Computed values

compound  space group  system  functional  remark  result  experimental value
MgHgZnO3  P3m1  -  r²SCAN  -  G_VRH 24.96 GPa; modulus of elasticity (Hill average) 69.92 GPa; elastic constant C11 149.8 GPa; elastic constant C12 95.96 GPa; elastic constant C13 85.46 GPa; elastic constant C33 240.1 GPa  -
BaFe4Sb12  Im-3  -  GGA-PBE  -  average volume per atom 23.3 A^3/atom  -
Ga4NAs3  P3m1  -  r²SCAN  -  DOS near EF (about ±0.2 eV) 0.060 states/eV per atom  -
zinc-blende GaAs  F-43m  +2% biaxial strain in the (110) plane  CHGNet 0.3.0 (machine-learned potential)  -  elastic strain energy 2.093 meV atom⁻¹; average of the two in-plane principal stresses (tension taken as positive) 0.920 GPa  -
Cs2PbO3  Cmc21  -  GGA-PBEsol  -  static dielectric constant 15.6  -
TiCuPtAl  P4mm  -  SevenNet-l3i5 (machine-learned potential)  -  elastic constant C44 60.60 GPa; Poisson's ratio νH in the Hill approximation 0.417  -
LiTmLa2Ni3  Cmcm  -  GGA-PBE  -  average volume per atom 20.7 A^3/atom  -
fcc elemental ruthenium  -  -  r²SCAN+rVV10  -  K0 343 GPa  Ru (hcp, P63/mmc): bulk modulus = 320.8 GPa
WSSe  -  freestanding sheet, +3.2% biaxial strain in its plane  PBEsol+SOC  doubtful  conduction band minimum below the vacuum level 3.87 eV  -
SbNbSe4  Cmmm  -  SevenNet-0 (machine-learned potential)  -  G_VRH 12.82 GPa; modulus of elasticity (Hill average) 35.76 GPa  -
ordered CdSe0.5Te0.5  R-3m  -1.2% uniaxial strain along [0001]  PET-OMAD-S (machine-learned potential)  -  average volume per atom 24.5 A^3/atom  -
MgZn2O3  P3m1  +1.5% biaxial strain in the (10-10) plane  GGA-PBEsol  -  elastic strain energy 2.827 meV atom⁻¹; average of the two in-plane principal stresses (tension taken as positive) 2.701 GPa  -
Cd5Zn5S2Se8  Cm  -  GLLB-SC  -  computed bandgap 1.50 eV  -
Zr2TaNbSi4  P2/m  +1% biaxial strain in the (100) plane  optB88-vdW  -  DOS near EF (about ±0.2 eV) 0.597 states/eV per atom  -
ScPbPBr2  P-6m2  at 1.5 GPa  r²SCAN+rVV10  -  relative change in volume ΔV/V0 -7.860 %  -
4H-zinc monosulfide  -  +1.6% biaxial strain in the (0001) plane  HSE06@PBE  -  computed bandgap 3.02 eV  unstrained ZnS (4H, P63mc): band gap = 3.85 eV
FeCoPtNi  Pm  -2.25% uniaxial strain along [100]  GGA-PBEsol  -  DOS near EF (about ±0.4 eV) 1.077 states/eV per atom; spin polarization near the Fermi level -39.90 %; max. atomic spin moment ms 2.772 Bohr magnetons  -
tetragonal InTe  I4/mcm  -  SevenNet-0 (machine-learned potential)  -  average volume per atom 34.0 A^3/atom  InTe (Fm-3m): volume = 29.22 Å³/atom (diffraction)
vacancy-ordered double perovskite cesium hexaiodotellurate(IV)  -  +3.6% shear strain between [110] and [001]  LDA  -  computed min. direct gap 1.335 eV  -
La2ScAlO6  P4/mmm  -  HSEsol  -  computed bandgap 4.28 eV  -
HfSiO4  P21/c  -  MACE-MPA-0 (machine-learned potential)  -  average volume per atom 10.1 A^3/atom  HfSiO4 (I41/amd): volume = 10.73 Å³/atom (diffraction)
MgAl3  Cmmm  -3% biaxial strain in the (001) plane  MEAM (force field)  -  wavenumber of the lowest-lying optical phonon at the Brillouin zone centre (negative if imaginary) 149.6 cm⁻¹  -
Mg2SnGeO6  R3  -  r²SCAN  -  orientationally averaged effective hole mass (harmonic average) 1.874 m0  -
Sr3HfTiO7  I4mm  -  PBE0  -  computed bandgap 4.09 eV  -
HfNbO4  P-4m2  +0.75% uniaxial strain along [100]  BLYP  -  DOS near EF (about ±0.2 eV) 0.685 states/eV per atom; elastic strain energy 0.450 meV atom⁻¹; uniaxial stress σ (positive in tension) 1.676 GPa  -
Al2CO  Ima2  -  SevenNet-l3i5+D3(BJ) (machine-learned potential)  -  G_VRH 73.88 GPa; modulus of elasticity (Hill average) 194.1 GPa; highest Γ-point phonon frequency of the simulation cell 802.2 cm⁻¹; energy relative to the ordered R3m structure -68.53 meV atom⁻¹  -
HfPdTe4  P2/m  -  rVV10  -  DOS near EF (about ±0.2 eV) 0.473 states/eV per atom; G_VRH 13.28 GPa; modulus of elasticity (Hill average) 35.62 GPa; Poisson's ratio νH in the Hill approximation 0.341; polycrystalline longitudinal sound velocity 2.705 km s⁻¹; transverse sound velocity vt of the polycrystalline aggregate 1.329 km s⁻¹  -
K5Sr2As3  I4/mmm  -  GGA-PBE  -  average volume per atom 36.9 A^3/atom  -
HfVTaN3  P3m1  -  PET-OMat-S (machine-learned potential)  -  wavenumber of the lowest-lying optical phonon at the Brillouin zone centre (negative if imaginary) 94.90 cm⁻¹  -
In6CrO12  R-3  -  SCAN  -  average volume per atom 11.9 A^3/atom  -
L12 Ni3Pd  -  -  SevenNet-l3i5 (machine-learned potential)  without LO-TO splitting  ω_max(Γ) 236 cm⁻¹  -
InGa2Al2P5  R3m  -  GFN1-xTB (tight binding)  -  G_VRH 35.17 GPa; modulus of elasticity (Hill average) 90.47 GPa; elastic constant C11 121.5 GPa; elastic constant C12 46.47 GPa; elastic constant C13 40.38 GPa; elastic constant C33 137.5 GPa  -